First-principles data

Task: estimate the r2SCAN meta-GGA result for IrTcTaSc (F-43m).
Answer: lowest principal value of ρe-ph at 300 K from the r2SCAN functional 8.44 micro-ohm cm, r2SCAN electrical resistivity anisotropy ratio (max/min) 1, electrical resistivity due to phonon scattering at 77 K, calculated with Ziman's formula and the r2SCAN functional 1.09 micro-ohm cm, phonon-limited temperature coefficient of resistivity α (r2SCAN, 300 K) 0.375 % per K, r2SCAN Drude scattering time τ at 300 K 75.9 fs and intraband plasma energy at the r2SCAN level 2.76 eV

Task: estimate the r2SCAN+rVV10 result for ordered Rb1.25Na0.75Te (Pm).
Answer: E_f -1.2 eV/atom

Task: estimate the r2SCAN+rVV10 result for RbRh2H7 (Cmmm).
Answer: magnetic moment per atom 0.0 μB/atom

When Pt2Li (Fd-3m) is measured, the volume is 18.29 Å³/atom (diffraction).
Task: estimate the GGA-PBE result for Pt2Li (Fd-3m).
Answer: mean atomic volume 17 Å^3/atom

Task: estimate the r2SCAN+rVV10 result for SnCaO3 (R-3).
Answer: magnetic moment per atom 0.0 μB/atom

Q: What does HSE06 hybrid DFT give for YSr2SbO6 (Fm-3m)?
A: The computed band gap is 5.6 eV.

Q: What does r2SCAN meta-GGA give for cassiterite (SnO2) (temperature: 600, doping: 20)?
A: The PF(best axis)/PF(polycrystal) for electron doping is 1.13.

Task: estimate the PBEsol, for the best-conducting or the mean polarisation result for half-Heusler NiMgSb (wavelength: 555, thickness: 10) (remark: above a zero of ε1 at 1.64 eV that is too damped to count).
Answer: lowest plasmon resonance energy (max-conductivity or avg. polarization) 15.17 eV

Q: What does PET-OMAD, quasi-harmonic to first order, on a structure that the potential relaxed and DFT didn't give for Co6MgY4Ge6 (Im-3m)?
A: The linear thermal expansion coefficient αc at 300 K calculated with a machine learning interatomic potential is 10.8 10⁻⁶/K.

Task: estimate the r2SCAN meta-GGA result for ZnLiPO4 (Pnma).
Answer: volumetric heat capacity at 298 K in the harmonic approximation (r2SCAN) 2.82 MJ/(m³·K)

Task: estimate the r2SCAN meta-GGA result for orthorhombic MgGeN2 (Pna2_1).
Answer: mean atomic volume 12 Å^3/atom

Task: estimate the r2SCAN meta-GGA result for Sr2GeTeSe3 (Ama2).
Answer: mean atomic volume 32 Å^3/atom

Q: What does r2SCAN meta-GGA give for arsenopyrite-type RuSbTe?
A: The electronic dielectric constant is 19.91.

Task: estimate the a learned potential, on a structure that the potential relaxed and DFT didn't result for Mg5Ga3 (I4/mcm).
Answer: mean atomic volume of the structure optimised with a machine-learned potential and not with DFT 20.35 Å^3/atom, formation energy from a machine-learning potential on its own relaxed structure without DFT relaxation -0.097 eV/atom and energy relative to competing phases from a machine-learning potential, on a geometry optimized with the potential but not with DFT 39 meV/atom

Task: estimate the r2SCAN, for the best-conducting or the mean polarisation result for Al2Th (P6_3/mmc) (wavelength: 200, thickness: 10).
Answer: lowest plasmon resonance energy (max-conductivity or avg. polarization) 14.59 eV

Task: estimate the HSE06+D3 result for InTeCl (Pnnm).
Answer: E_f -0.8 eV/atom

Measurements on BiAgSe2 (R-3m) find a volume of 24.77 Å³/atom (diffraction).
Q: What does HSE06 hybrid DFT give for β-BiAgSe2?
A: The mean atomic volume is 25 Å^3/atom.

Q: What does r2SCAN+rVV10 give for S3O8 (P1)?
A: The theoretical density is 2.37 g/cm3 and the cohesion energy is 4.01 eV/atom.

Task: estimate the r2SCAN+rVV10 result for BiSF (Pnma).
Answer: mean atomic volume 19 Å^3/atom

Q: What does r2SCAN meta-GGA give for SnInNi3S2 (R-3m)?
A: The magnetic moment per atom is 0.0 μB/atom.

Q: What does phonons alone in r2SCAN, at 300 K give for Al2Pt2Ba (I4/mmm)?
A: The electron mean free path λ at 300 K (r2SCAN) is 9.9 nm.

Q: What does an independent-particle absorption spectrum (r2SCAN+D3, shifted to HSE06's gap) give for Zn4Rb2As3H (P-3m1)?
A: The E(α = 1 μm⁻¹) is 1.67 eV, the high-frequency dielectric constant ε∞ in the independent-particle approximation is 8.87, the linear absorption coefficient at a wavelength of 1310 nm is 0.33 per μm, the difference in optical absorption threshold between polarizations is 0.39 eV and the computed absorption onset relative to the band gap is 0.93 eV.

Q: What does r2SCAN meta-GGA give for ordered SrBr0.5Cl1.5 (Pn-3m)?
A: The electronic dielectric constant is 2.88.

Q: What does r2SCAN meta-GGA give for Rb2TaO4H (Cm)?
A: The mean atomic volume is 15 Å^3/atom.

Q: What does r2SCAN meta-GGA give for W4V (I4/m)?
A: The E_f is -0.1 eV/atom.

Task: estimate the HSE06 hybrid DFT result for Hf2NaN3 (Immm).
Answer: computed minimum direct energy gap 2.12 eV

Q: What does an optimally tuned hybrid (PBE-based) give for NbAuRb2S4 (P2_1/m)?
A: The optimally tuned αSR is 23.3 % and the quadratic spread of the Wannier function used to tune the functional is 2.52 Å².

Q: What does r2SCAN meta-GGA give for MnP-type PdGe (Pnma) (species: O2)?
A: The −ΔE_rxn for O2 uptake is 5.35 eV per molecule and the O2 uptake by weight in the first reaction step is 8.9 %.

Q: What does r2SCAN, for the best-conducting or the mean polarisation give for B2 RuZr?
A: The lowest plasmon resonance energy (max-conductivity or avg. polarization) is 11.54 eV.

Task: estimate the r2SCAN meta-GGA result for Pd5ScCsTe2 (P4/mmm).
Answer: smallest principal value of the phonon-limited resistivity tensor at 300 K 40.99 micro-ohm cm, ρ_max/ρ_min over crystal directions 39.12, electrical resistivity due to phonon scattering at 77 K, calculated with Ziman's formula and the r2SCAN functional 11.67 micro-ohm cm, phonon-limited temperature coefficient of resistivity α (r2SCAN, 300 K) 0.349 % per K, r2SCAN Drude scattering time τ at 300 K 10.2 fs and intraband plasma energy at the r2SCAN level 2.81 eV

Q: What does r2SCAN meta-GGA give for AlTi4Si7 (I-4m2)?
A: The vF (rms) is 3.49 10⁵ m/s.

Q: What does r2SCAN meta-GGA give for Ba4Pd3P5 (R3)?
A: The theoretical density is 5.97 g/cm3, the formation energy with respect to competing phases is 74 meV/atom, the cohesion energy is 4.14 eV/atom and the N(EF) is 0.60 per eV per atom.